First-principles data

r2SCAN predicts that ordered Zn1.5Cd0.5OSe (C2, no. 5) has an average bond length from Se to its 4 closest atoms of 2.500 Å.
r2SCAN predicts that AgK2Cs3Sb2 (R-3m, no. 166) has a cell volume per atom of 41.8 Å^3/atom.
r2SCAN predicts that chalcopyrite SnZnN2 (+2% uniaxial strain along [001]) has a strain-induced change in total energy of 1.983 meV per atom and a uniaxial stress (tension positive) of 2.436 GPa.
PBEsol gives MgCs2GeTe4 (I-42m, no. 121) a formation enthalpy of -0.70 eV atom⁻¹.
BLYP+SOC gives RuSi2 (I4/mcm) (on the lattice of CoSi2) a density of states N(E) averaged over approximately E_F ± 0.2 eV of 0.552 states/eV per atom.
HISS gives RuW7 (C2/m, no. 12) a calculated band gap E_g of 0.00 eV.
MACE-MPA-0+D3(BJ) (machine-learned potential) predicts that AlAgO2 (I-42d, no. 122) has a cell volume per atom of 12.8 Å^3/atom. In the lab, AlAgO2 (P63/mmc) shows a volume of 11.09 Å³/atom (diffraction).
r2SCAN predicts that TiO2(B) (+1% uniaxial strain along [001]) (remark: without LO-TO splitting) has a maximum zone-center phonon frequency (no LO-TO splitting) of 844 cm⁻¹. When TiO2 (C2/m) is measured, the highest zone-centre phonon is 857 cm⁻¹ (nanostructure, Raman spectroscopy).
LDA gives MnSiO3 (Pmma, no. 51) (remark: not the ground state) a largest single-site spin moment (m_max) of 3.946 Bohr magnetons.
optB88-vdW gives AgLi2AsS4 (I-42m, no. 121) (+4.5% biaxial strain in the (100) plane) a calculated lowest direct bandgap of 1.564 eV.
rVV10 gives GeSc2Te4 (R-3m, no. 166) (+1.5% biaxial strain in the (0001) plane) a softest optical mode frequency at q = 0 (negative if unstable) of 38.24 cm⁻¹.
PBEsol predicts that BaSrSe2O6 (R-3) has an elastic Debye temperature θ_D of 275.2 K.
r2SCAN gives Ga8PAs7 (R3m) a softest optical mode frequency at q = 0 (negative if unstable) of 33.51 cm⁻¹, an orientation-averaged phonon thermal conductivity at 300 K of 32.48 W/(m K), a basal-plane (⊥ c) lattice thermal conductivity at T = 300 K of 35.40 W/(m K), a lattice thermal conductivity κ_L along c at 300 K of 26.64 W/(m K) and a Tr(κ_L)/3 at 300 K with zero isotopic mass variance of 33.20 W/(m K).
HSE06+D3(BJ) predicts that PtTiHfSe6 (P3m1, no. 156) has a formation enthalpy of -1.07 eV atom⁻¹.
BEEF-vdW predicts that AlK2O2F (P-3m1, no. 164) has a m_h* (harmonic average over directions) of 5.535 mₑ.
r2SCAN predicts that Zr2Se (P-3m1) has a calculated density of 6.579 g/cc, a mean NN distance of 2.757 Å, a unit-cell edge length a of 3.552 Å, a unit-cell parameter c of 6.037 Å and a mean distance d_avg of the 6 nearest atoms from the Se site of 2.757 Å.
LDA predicts that SnY2Te4 (C2/m, no. 12) has a formation enthalpy of -1.07 eV atom⁻¹.
PBEsol gives Ag5Cu (P4/mmm) a ρλ product along [001] of 8.864 10⁻¹⁶ Ω m².
evGW@r2SCAN predicts that ordered Mg0.4Zn0.6O (Cm, no. 8) has a calculated lowest direct bandgap of 4.403 eV. As measured, Mg0.4Zn0.6O (alloy, wurtzite, P63mc) has an optical gap of 4.35 eV (film, 298 K, direct-gap plot, excitonic edge, barrier layer, optical transmittance).
optPBE-vdW predicts that CdZnAl4O8 (R3m) has an electron band mass of 0.32 mₑ.
r2SCAN gives AlIrRuTi (F-43m, no. 216) a calculated density of 10.98 g/cc, a mean NN distance of 2.624 Å and an average bond length from Ir to its 8 closest atoms of 2.624 Å.
rVV10 predicts that SnCl2 (C2/m, no. 12) (remark: without LO-TO splitting) has a maximum zone-center phonon frequency (no LO-TO splitting) of 225 cm⁻¹.
r2SCAN predicts that Sb2O5 (C2/c) has a cell volume per atom of 11.5 Å^3/atom. In the lab, Sb2O5 (C2/c) shows a volume of 11.37 Å³/atom (diffraction).
PBEsol+U gives ordered Mg0.5Zn0.5Se (R3m, no. 160) (-1.2% biaxial strain in the (0001) plane) a strain-induced change in total energy of 2.363 meV per atom and an average in-plane stress (tensile positive) of -1.268 GPa.
PBEsol gives Tl2H2I3Br (Fmm2, no. 42) (+1% biaxial strain in the (001) plane, other dimensions held) a strain-induced change in total energy of 0.667 meV per atom and an average in-plane stress (tensile positive) of 0.339 GPa.
SevenNet-l3i5 (machine-learned potential) predicts that NiCo3Ta2 (R-3m, no. 166) (remark: doubtful: the cell and its end members may not have kept one structure) has a mixing energy relative to TaCo2 and TaNi2 in the Fd-3m structure of -13.11 meV per atom.
HSE06 gives NbZnLaSrO6 (P1, no. 1) (on the lattice of BaLaZnNbO6) a calculated band gap E_g of 5.04 eV.
HSE06 predicts that Sb2Se5 (C2/c) has a cell volume per atom of 28.9 Å^3/atom.
PBEsol+DMFT predicts that NiAuSb2 (P-3m1, no. 164) has a largest paramagnetic-state d-shell local moment at long times of 0.034 Bohr magnetons, a largest instantaneous d-shell moment m_inst of 0.955 Bohr magnetons and a quasiparticle mass renormalization of 1.101.
PBEsol gives B2 GaCo (Pm-3m, no. 221) (at 6 GPa) (remark: without LO-TO splitting) a maximum zone-center phonon frequency (no LO-TO splitting) of 260 cm⁻¹.
PBEsol predicts that NbW2VC4 (Cmm2) has a calculated band gap E_g of 0.00 eV.
r2SCAN gives PtTa2W (P4/mmm, no. 123) a calculated band gap E_g of 0.00 eV.